Q: What does r²SCAN give for the Mn-Nb-Sn compound Mn2NbSn (space group Fm-3m, #225)?
A: The maximum local magnetic moment is 3.50 μB, the magnetic polarization J is 0.96 T, the absolute spin polarisation at the Fermi level is 34 % and the magnetic energy difference ΔE = E_other − E_FM (lowest-energy other order) is 174 meV per magnetic atom.

Task: estimate the r²SCAN+rVV10 result for Ni2GaAlS5 (space group C2/m).
Answer: maximum local magnetic moment 1.27 μB and magnetic polarization J 0.00 T

Q: What does HSE06 give for Sr2NbMoO6 (strontium niobium molybdenum oxide) (space group P21/c, #14)?
A: The maximum local magnetic moment is 1.52 μB, the magnetic polarization J is 0.00 T and the magnetic energy difference ΔE = E_other − E_FM (lowest-energy other order) is -91 meV per magnetic atom.

Q: What does r²SCAN+U give for NiMoO4 (nickel molybdenum oxide) (space group I41md, #109)?
A: The maximum local magnetic moment is 1.68 μB, the magnetic polarization J is 0.36 T and the magnetic energy difference ΔE = E_other − E_FM (lowest-energy other order) is 1.3 meV per magnetic atom.
Experiment gives NiMoO4 (C2/m) an ordered moment of 1.45 μB (for Ni, 1.5 K, neutron powder diffraction).

Q: What does r²SCAN+rVV10 give for K3TiTe3 (potassium titanium telluride) (space group Cmce, #64)?
A: The maximum local magnetic moment is 0.48 μB, the magnetic polarization J is 0.00 T and the magnetic energy difference ΔE = E_other − E_FM (lowest-energy other order) is -13 meV per magnetic atom.

Task: estimate the r²SCAN result for La3Co14Ir (space group P-62m).
Answer: maximum local magnetic moment 1.90 μB, magnetic polarization J 0.99 T, absolute spin polarisation at the Fermi level 67 % and magnetic energy difference ΔE = E_other − E_FM (lowest-energy other order) 55 meV per magnetic atom

Task: estimate the GGA-PBEsol result for the Ni-Pd-Cu compound NiPd3Cu2 (space group Cmmm, #65).
Answer: maximum local magnetic moment 0.80 μB, magnetic polarization J 0.19 T, absolute spin polarisation at the Fermi level 57 % and magnetic energy difference ΔE = E_other − E_FM (lowest-energy other order) 11 meV per magnetic atom

Task: estimate the r²SCAN+rVV10 result for Cu13Ta4Ni2WS20 (space group P-42m) (remark: the magnetic order is undecided).
Answer: maximum local magnetic moment 0.46 μB, magnetic polarization J 0.01 T, absolute spin polarisation at the Fermi level 100 % and magnetic energy difference ΔE = E_other − E_FM (lowest-energy other order) 0.0 meV per magnetic atom

Q: What does r²SCAN give for Nb2V6BeB4 (niobium vanadium beryllium boride) (space group I4/mcm, #140)?
A: The maximum local magnetic moment is 0.43 μB, the magnetic polarization J is 0.00 T, the absolute spin polarisation at the Fermi level is 0.00 % and the magnetic energy difference ΔE = E_other − E_FM (lowest-energy other order) is -7.5 meV per magnetic atom.

Q: What does r²SCAN+rVV10 give for Cr2SnTe5 (chromium tin telluride) (space group R-3m, #166)?
A: The maximum local magnetic moment is 3.18 μB, the magnetic polarization J is 0.00 T, the absolute spin polarisation at the Fermi level is 0.00 % and the magnetic energy difference ΔE = E_other − E_FM (lowest-energy other order) is -13 meV per magnetic atom.

Task: estimate the r²SCANh result for CuNiF7 (copper nickel fluoride) (space group P-1, #2).
Answer: maximum local magnetic moment 1.24 μB, magnetic polarization J 0.00 T and magnetic energy difference ΔE = E_other − E_FM (lowest-energy other order) -8 meV per magnetic atom

Task: estimate the r²SCAN result for Ti5NiN (titanium nickel nitride) (space group C2/m, #12) (remark: the magnetic order is undecided).
Answer: maximum local magnetic moment 0.41 μB, magnetic polarization J 0.04 T and absolute spin polarisation at the Fermi level 3 %

Q: What does r²SCAN+rVV10 give for Co2FeRuS5 (space group I-4m2)?
A: The maximum local magnetic moment is 3.12 μB, the magnetic polarization J is 0.07 T, the absolute spin polarisation at the Fermi level is 4 % and the magnetic energy difference ΔE = E_other − E_FM (lowest-energy other order) is -62 meV per magnetic atom.

Q: What does r²SCAN+rVV10 give for V3AsSe3 (space group Cm)?
A: The maximum local magnetic moment is 1.76 μB, the magnetic polarization J is 0.00 T and the absolute spin polarisation at the Fermi level is 0.00 %.

Q: What does r²SCAN give for SrCoPdAs2 (strontium cobalt palladium arsenide) (space group I-4m2, #119)?
A: The maximum local magnetic moment is 1.77 μB, the magnetic polarization J is 0.00 T, the absolute spin polarisation at the Fermi level is 0.00 % and the magnetic energy difference ΔE = E_other − E_FM (lowest-energy other order) is -5 meV per magnetic atom.

Task: estimate the r²SCAN+U result for Ti2Si2O7 (space group Fdd2, #43).
Answer: maximum local magnetic moment 0.70 μB, magnetic polarization J 0.00 T and magnetic energy difference ΔE = E_other − E_FM (lowest-energy other order) -3 meV per magnetic atom

Task: estimate the r²SCAN result for the Mn-Co-Ga compound Mn2Co4Ga (space group R-3m, #166).
Answer: maximum local magnetic moment 3.21 μB, magnetic polarization J 1.80 T, absolute spin polarisation at the Fermi level 1 % and magnetic energy difference ΔE = E_other − E_FM (lowest-energy other order) 62 meV per magnetic atom

Q: What does r²SCAN+U+rVV10 give for CrNbO5 (space group P-1) (remark: the magnetic order is undecided)?
A: The maximum local magnetic moment is 1.93 μB, the magnetic polarization J is 0.13 T and the magnetic energy difference ΔE = E_other − E_FM (lowest-energy other order) is 0.0 meV per magnetic atom.

Task: estimate the r²SCAN+U result for CoPtGa2O6 (cobalt platinum gallium oxide) (space group I41/acd, #142) (remark: the magnetic order is undecided).
Answer: maximum local magnetic moment 2.67 μB, magnetic polarization J 0.16 T and magnetic energy difference ΔE = E_other − E_FM (lowest-energy other order) -2 meV per magnetic atom

Q: What does r²SCAN give for ScMnB3C (space group Pbam, #55)?
A: The maximum local magnetic moment is 1.33 μB, the magnetic polarization J is 0.00 T, the absolute spin polarisation at the Fermi level is 0.00 % and the magnetic energy difference ΔE = E_other − E_FM (lowest-energy other order) is -13 meV per magnetic atom.

Q: What does r²SCAN+U+rVV10 give for NiPd2F6 (nickel palladium fluoride) (space group P21/c, #14)?
A: The maximum local magnetic moment is 1.73 μB, the magnetic polarization J is 0.00 T and the magnetic energy difference ΔE = E_other − E_FM (lowest-energy other order) is -64 meV per magnetic atom.

Q: What does r²SCAN+rVV10 give for ZnCrTiSe3S (space group P41) (remark: the magnetic order is undecided)?
A: The maximum local magnetic moment is 2.89 μB, the magnetic polarization J is 0.33 T, the absolute spin polarisation at the Fermi level is 79 % and the magnetic energy difference ΔE = E_other − E_FM (lowest-energy other order) is 0.0 meV per magnetic atom.

Task: estimate the r²SCAN+rVV10 result for CuZrSbO5 (space group Pc).
Answer: maximum local magnetic moment 0.60 μB, magnetic polarization J 0.00 T and magnetic energy difference ΔE = E_other − E_FM (lowest-energy other order) -46 meV per magnetic atom

Task: estimate the r²SCAN+U result for LaTi3O6 (lanthanum titanium oxide) (space group Cc, #9) (remark: the magnetic order is undecided).
Answer: maximum local magnetic moment 0.66 μB and magnetic polarization J 0.00 T